Simulation summary

crystal	symmetry	system	method	remark	result	observed
Sc2SbTe	No. 123	(110) face, 14.5 Å film	DFT (LDA)	-	computed band gap E_g 0.00 eV	-
Ga3Zn4Ca2Si	No. 115	In atom occupying a Zn lattice site (InZn) (site 3 of 3), 1 in 12	DFT (LDA)	doubtful: it includes the strain energy of another functional's geometry	substitution energy E_sub 0.40 eV	-
Al3Ga2Sc3N8	No. 156	Zn atom occupying a Ga lattice site (ZnGa) (site 2 of 2), 1 in 6	DFT (LDA)	doubtful: the moment doesn't fit the electron count, so bands are partly filled on this k-mesh	total spin magnetic moment of the cell 0.730 Bohr magnetons; maximum atom-resolved spin moment 0.139 Bohr magnetons	-
AlCoMoTi	No. 216	-	DFT-PBEsol	-	density of electronic states g(E) within roughly 0.4 eV on either side of the Fermi level 1.132 states/eV per atom; degree of spin polarisation around E_F 0.37 %; maximum atom-resolved spin moment 1.368 Bohr magnetons; Voigt–Reuss–Hill shear modulus 37.35 GPa; E_Hill 104.3 GPa; C11 186.8 GPa	-
Ba2Ca2SbBiS	No. 107	(100) face, 5.2 Å film	hybrid DFT (HSE06)	-	computed min. direct gap 1.649 eV	-
Ga8TeSe4S3	P3m1	Sn substituting for Ga (site 1 of 8), 1 in 24	r2SCAN+rVV10	doubtful	total spin magnetic moment of the cell 0.250 Bohr magnetons; maximum atom-resolved spin moment 0.052 Bohr magnetons	-
ZnBeTe2	No. 122	(110) face, 8.3 Å film	WC	doubtful: it includes the strain energy of another functional's geometry	surface energy γ 0.49 J/m^2	-
PtCaP	No. 194	(11-20) face, 6.0 Å film	DFT-PBEsol	-	surface energy γ 1.38 J/m^2	-
ZnPd14Sc	No. 123	-	r2SCAN+SOC	-	density of electronic states g(E) within roughly 0.4 eV on either side of the Fermi level 1.027 states/eV per atom	-
Al3Ca4Si	No. 25	-	DFT (r2SCAN)	-	density of electronic states g(E) within roughly 0.4 eV on either side of the Fermi level 0.513 states/eV per atom	-
SnGa4Pt3Sr2	No. 115	neutral Ga vacancy (VGa) (site 1 of 3), 30-atom cell	DFT-PBEsol	-	density of electronic states g(E) within roughly 0.4 eV on either side of the Fermi level 0.437 states/eV per atom	-
VY6O12	No. 148	neutral O vacancy (Vac_O) (next to 1 V), 38-atom cell	DFT-PBEsol	-	greatest distance moved by any host atom 0.596 angstrom	-
AlInCu2S2Se2	No. 5	-	DFT (r2SCAN)	-	harmonic mean of the directional hole effective masses 0.457 m_e	-
thortveitite (Sc2Si2O7)	-	-	DFT (r2SCAN)	-	a-axis length 6.524 angstrom; b-axis lattice constant 8.520 angstrom; c-axis length 4.694 angstrom; lattice parameter β (conventional cell) 102.7 degrees	a = 6.505, b = 8.501, c = 4.68 Å (295 K, powder X-ray diffraction, on the paper's own axes)
AgNaRaSiS4	No. 5	-	DFT (r2SCAN)	-	median optical transition energy 6.873 eV; formation energy referenced to the I222 phases of RaAg2SiS4 and RaNa2SiS4 -3.771 meV atom⁻¹	-
BiAgSr2	No. 225	(110) face, 11.2 Å film	DFT-PBEsol	-	work function Φ 2.94 eV	-